Calculated properties

Calculations on tetragonal HfCuGe2 (hafnium copper germanide) (space group P4/nmm, tetragonal) with PET-OMat-S (machine-learned potential) yield a mean atomic volume of 16 A^3/atom. With PBEsol, we obtain for HfSe2 (space group Pca21) a mean atomic volume of 22 A^3/atom. With PBEsol, we obtain for orthorhombic RbKMg2BiSb (space group Imm2, orthorhombic) a mean atomic volume of 33 A^3/atom. Calculations on hexagonal Mg3Ir2PdIn3 intermetallic (space group P-62m, hexagonal) with PBEsol yield a mean atomic volume of 18 A^3/atom. Calculations on Na3LiWO5 (space group P-1) with r2SCAN yield a mean atomic volume of 11 A^3/atom. With PBEsol, we obtain for rhombohedral RbWBr6 (rubidium tungsten bromide) (space group R-3m, rhombohedral) a mean atomic volume of 32 A^3/atom. Measurements on BaTiO3 (R3m) find a volume of 12.83 Å³/atom (diffraction). Calculations on monoclinic BaTiO3 (barium titanium oxide) (space group C2/m, monoclinic) with HSE06 yield a mean atomic volume of 16 A^3/atom. Calculations on Cu2Sn3Pb (space group Pn-3m) with PET-OMat-S (machine-learned potential) yield a mean atomic volume of 23 A^3/atom. Calculations on tetragonal Rh3CoGa4 intermetallic (space group P4/mmm, tetragonal) with PBEsol yield a mean atomic volume of 13 A^3/atom. With HSE06, we obtain for monoclinic GaAlTe3 (gallium aluminum telluride) (space group Cc, monoclinic) a mean atomic volume of 32 A^3/atom. With r2SCAN, we obtain for monoclinic Sr5N2S2 (space group C2/m, monoclinic) a mean atomic volume of 25 A^3/atom. With HSE06, we obtain for Zn4N2HF (space group F222) a mean atomic volume of 11 A^3/atom.